Calculated properties

Crystal; Symmetry; Case; Theory; Remark; Result; experimental value
ZrPtGe2; Pmc21; -; revTPSS; -; mean atomic volume 17.3 Å^3/atom; -
monoclinic Sn3Si2GeO12; No. 3; -; r2SCAN meta-GGA; -; average electron effective mass 0.43 m_e; -
cubic KLiWCl6; No. 216; -; WC; -; D(E) averaged from about 0.2 eV below to about 0.2 eV above E_F 0.958 states/eV per atom; -
hexagonal CoSe; No. 194; at 2 GPa; DFT (PBEsol); -; "unit cell dimension a 3.540 Å; cell length c 5.095 Å; theoretical density 8.283 g/cm^3; ⟨d_NN⟩ 2.408 Å"; "CoSe (NiAs type, P63/mmc) at ambient pressure: a = 3.621, c = 5.289 Å; CoSe (hexagonal, P63/mmc) at ambient pressure: density = 7.65 g/cm³ (298 K)"
L12 PdPt3; -; -; PET-OMat-S (machine-learned potential); -; lowest ω_opt(Γ) (< 0 if imaginary) 114.2 cm⁻¹; -
monoclinic Cd4SSe2Te; No. 6; -1% biaxial strain in the (001) plane; PET-MAD-S 1.6 (machine-learned potential); -; "strain energy per atom 1.193 meV per atom; mean in-plane normal stress in the tension-positive convention -0.651 GPa"; -
orthorhombic Ti3Co2Ni2Si5; No. 25; -; DFT (PBEsol); -; D(E) averaged from about 0.4 eV below to about 0.4 eV above E_F 0.399 states/eV per atom; -
tetragonal TlInSe2; -; -; PET-OMAD-S (machine-learned potential); -; mean atomic volume 27.1 Å^3/atom; volume = 27.77 Å³/atom (diffraction)
Mg4SnSiO8; F-43m; -; r2SCAN meta-GGA; doubtful; m_h* (harmonic average over directions) 3.503 m_e; -
rhombohedral MoSeTe; No. 160; -1.2% biaxial strain in the (0001) plane; DFT-LDA; without LO-TO splitting; ω_max(Γ) 325 cm⁻¹; -
Sr2PbSnO6; I4/m; at 6 GPa; HSE06@PBE; -; computed minimum direct band gap 2.254 eV; -
rhombohedral Cr3FeSi4; No. 146; +3.6% biaxial strain in the (0001) plane; DFT-LDA; -; computed bandgap 0.00 eV; -
WTaSe4; P-3m1; -; rVV10; -; mean atomic volume 22.2 Å^3/atom; -
cubic RhO2; No. 225; -; LAK; -; "D(E) averaged from about 0.2 eV below to about 0.2 eV above E_F 0.445 states/eV per atom; mean Fermi velocity ⟨v_F⟩ 4.637 10⁵ m/s"; -
rhombohedral MnFe3; No. 166; +0.5% biaxial strain in the (11-20) plane; DFT (PBEsol); -; mean atomic volume 10.9 Å^3/atom; -
YNbO4; P-421m; -; PW91; -; m_h* (harmonic average over directions) 2.401 m_e; -
MnAl2O4 spinel; -; -; PBEsol+U; -; highest spin magnetic moment among all atomic sites 4.609 Bohr magnetons; ordered moment = 3.91 μB (cubic, for Mn, 4.2 K)
cubic NiAs2; -; -; LDA (VWN); -; D(E) averaged from about 0.4 eV below to about 0.4 eV above E_F 0.262 states/eV per atom; -
rhombohedral Cu2PtWO6; No. 148; -; PBE+U; doubtful: the gap is so narrow that the bands may be inverted; m_h* (harmonic average over directions) 1.217 m_e; -
tetragonal HgZrO2Se; No. 123; -; MACE-MPA-0 (machine-learned potential); -; second-order elastic constant C44 21.78 GPa; -
stishovite (SiO2); No. 136; -; WC; doubtful: it includes the strain energy of another functional's geometry; ΔE_f -2.71 eV atom⁻¹; formation enthalpy = -874.4 kJ/mol (stishovite, 298 K)
monoclinic CdMnO2; No. 12; -; WC; doubtful: it includes the strain energy of another functional's geometry; ΔE_f -1.13 eV atom⁻¹; -
tetragonal LaMnZn2; No. 123; spins alternating (110) planes; DFT (PBEsol); -; "D(E) averaged from about 0.4 eV below to about 0.4 eV above E_F 0.885 states/eV per atom; highest spin magnetic moment among all atomic sites 3.393 Bohr magnetons; energy relative to the FM-initialized state 90.29 meV per Mn atom"; -
rhombohedral Ga2NP; No. 160; -; DFT (PBE); -; ΔE_f -0.18 eV atom⁻¹; -
tetragonal Cs2NiO2; No. 139; -1.6% biaxial strain in the (001) plane; DFT (PBEsol); -; average electron effective mass 3.70 m_e; -
BiSbSe2Te; C2/m; -3% uniaxial strain along [001]; mBJ; -; computed bandgap 0.42 eV; unstrained BiSbSe2Te (alloy, R-3m): band gap = 0.26 eV (5 K, onset of infrared transmittance)
rhombohedral Al2Se2Te; No. 160; -; r2SCAN+rVV10; -; D(E) averaged from about 0.2 eV below to about 0.2 eV above E_F 0.190 states/eV per atom; -
Ga2AlP3; P3m1; +2% biaxial strain in the (0001) plane; r2SCAN meta-GGA; -; computed minimum direct band gap 1.896 eV; -
SiGe; P21; -; DFT (PBEsol); -; "G_H 53.84 GPa; E_Hill 128.0 GPa; Poisson's ratio from the Hill-averaged bulk and shear moduli 0.189; Vickers hardness (empirical model) 8.130 GPa; longitudinal sound velocity v_l (polycrystalline) 5.640 km s⁻¹"; -
orthorhombic InGaNAs; No. 24; -; PBE+D3(BJ); -; bulk elastic modulus 86 GPa; -
triclinic HfNbN2; No. 2; -; r2SCAN meta-GGA; -; mean atomic volume 11.2 Å^3/atom; -
orthorhombic AuAlTi2O6; No. 25; at 5 GPa; LDA+U; doubtful; m_h* (harmonic average over directions) 2.897 m_e; -